DFT results

HgIn2Se4 (space group C2/m) | HSE06+D3 | volume 27 Å³ per atom; vs measured: HgIn2Se4 (I-4): volume 28.00 Å³/atom (diffraction)
LaYSi₂H₂ (space group Amm2) | r2SCAN meta-GGA | volume 17 Å³ per atom
Mg₂MnSbN (space group P4/mmm) | r2SCAN meta-GGA | volume 16 Å³ per atom
YSc₂Se₃Cl₃ (space group P2/c) | r²SCAN+rVV10 | volume 26 Å³ per atom